Task: estimate the r²SCAN result for KLiOs2O6 (space group R3, no. 146).
Answer: cell volume per atom 13.4 A^3/atom

Q: What does HSE06 give for Ag3F2 (space group I4/mmm, no. 139)?
A: The cell volume per atom is 17.9 A^3/atom.

Task: estimate the r²SCAN result for K2BiTaO6 (space group R-3m).
Answer: cell volume per atom 13.5 A^3/atom

Q: What does PBE give for KLaGeS4 (space group P2_1, no. 4)?
A: The cell volume per atom is 28.0 A^3/atom.

Q: What does r2SCAN+U give for K2LiCrCl6 (space group P-3m1, no. 164)?
A: The cell volume per atom is 24.7 A^3/atom.

Q: What does r2SCAN0 give for lithium chloride (space group P6_3/mmc, no. 194)?
A: The cell volume per atom is 16.5 A^3/atom.
Measurements on LiCl (Fm-3m) find a volume of 17.00 Å³/atom (diffraction).

Q: What does r2SCAN+rVV10 give for Rb2KBiBr6 (space group I4/m)?
A: The cell volume per atom is 38.3 A^3/atom.

Q: What does r²SCAN give for MgPtPb (space group Pnma)?
A: The cell volume per atom is 21.2 A^3/atom.

Task: estimate the PBE result for UCuP2 (space group I4/mmm, no. 139).
Answer: cell volume per atom 16.5 A^3/atom

Task: estimate the r²SCAN result for CsAu2Sb (space group Fd-3m, no. 227).
Answer: cell volume per atom 51.9 A^3/atom

Q: What does r²SCAN give for FeCoIr2 (space group P4/mmm)?
A: The cell volume per atom is 13.1 A^3/atom.

Q: What does HSE06 give for RbHgAsO4 (space group I-4, no. 82)?
A: The cell volume per atom is 19.0 A^3/atom.

Q: What does r2SCAN+U give for NiCo3O4 (space group Pmn2_1, no. 31)?
A: The cell volume per atom is 11.8 A^3/atom.

Q: What does PBE give for TmMgIn (space group P-62m, no. 189)?
A: The cell volume per atom is 24.9 A^3/atom.

Q: What does r2SCAN+rVV10 give for actinium fluoride (space group P6_3/mmc, no. 194)?
A: The cell volume per atom is 15.0 A^3/atom.

Q: What does r2SCAN+U+rVV10 give for rubidium tetrachloroferrate(III) (space group Cc, no. 9)?
A: The cell volume per atom is 30.9 A^3/atom.
In experiments on RbFeCl4 (Pnma), the volume is 31.08 Å³/atom (293 K, diffraction).

Q: What does r2SCAN+D4 give for GePOBr7 (space group R3, no. 146)?
A: The cell volume per atom is 34.3 A^3/atom.

Q: What does r²SCAN give for CuMn3Cr4O12 (space group Imm2, no. 44)?
A: The cell volume per atom is 9.8 A^3/atom.

Task: estimate the HSEsol result for K2PdAs2 (space group Cmcm, no. 63).
Answer: cell volume per atom 27.6 A^3/atom

Task: estimate the r2SCAN+rVV10 result for CsRh2P2 (space group I4/mmm).
Answer: cell volume per atom 21.9 A^3/atom

Q: What does PBE give for Mn (space group P6/mmm)?
A: The cell volume per atom is 11.1 A^3/atom.
As measured, Mn (I-43m) has a volume of 12.20 Å³/atom (diffraction).

Task: estimate the r²SCAN result for UOs2 (space group P6_3/mmc, no. 194).
Answer: cell volume per atom 17.7 A^3/atom
In the lab, UOs2 (Fd-3m) shows a volume of 17.68 Å³/atom (diffraction).

Task: estimate the r²SCAN result for RuSn2 (space group Fm-3m).
Answer: cell volume per atom 21.2 A^3/atom
In experiments on RuSn2 (I4/mcm), the volume is 19.37 Å³/atom (diffraction).

Q: What does r²SCAN give for radium oxide (space group P6_3/mmc, no. 194)?
A: The cell volume per atom is 22.7 A^3/atom.

Q: What does r2SCAN+rVV10 give for hexagonal strontium nickelate?
A: The cell volume per atom is 11.7 A^3/atom.

Q: What does PBE give for InTaF6 (space group Fm-3m)?
A: The cell volume per atom is 26.9 A^3/atom.

Task: estimate the PBE result for Na2CdSn (space group P6_3/mmc, no. 194).
Answer: cell volume per atom 28.3 A^3/atom
Experiment gives Na2CdSn (P63/mmc) a volume of 27.25 Å³/atom (diffraction).

Task: estimate the r²SCAN result for rock-salt yttrium arsenide.
Answer: cell volume per atom 24.7 A^3/atom
In the lab, YAs (Fm-3m) shows a volume of 24.21 Å³/atom (diffraction).

Q: What does PBE give for PbPdF6 (space group R-3, no. 148)?
A: The cell volume per atom is 16.4 A^3/atom.

Task: estimate the r²SCAN result for CuSi2P3 (space group Cc).
Answer: cell volume per atom 17.8 A^3/atom

Task: estimate the PBE result for LuSBr (space group Pmmn).
Answer: cell volume per atom 32.8 A^3/atom

Task: estimate the r²SCAN result for LaMgAg2 (space group Fm-3m, no. 225).
Answer: cell volume per atom 23.6 A^3/atom